Computed values

Calculations on NaDyO2 in C2/c with r²SCAN+rVV10 (remark: 4f moments left out) yield a magnetic moment of 0.00 μB per atom.
Calculations on Ag2SnSe3 in Cc with DFT (r2SCAN) yield a density of 5.89 g/cm3, an energy relative to the most stable decomposition products of 2 meV atom⁻¹ and a cohesive energy E_c of 3.05 eV per atom. Measurements on Ag2SnSe3 (cubic) find a density of 7.05 g/cm³ (synthesized at 6.5 GPa and 1000 C, X-ray density).
Calculations on Mg3ZnSc8Se16 in R3m with r²SCAN+rVV10 yield a magnetic moment of 0.00 μB per atom.
With hybrid DFT (HSE06), we obtain for Cu3AsS4 in Pmn21 a calculated minimum direct energy gap of 0.93 eV and a calculated fundamental gap including spin–orbit effects of 0.93 eV. Measurements on it find a smallest direct gap of 1.44 eV (optical and photocurrent spectra) and a band gap of 1.24 eV.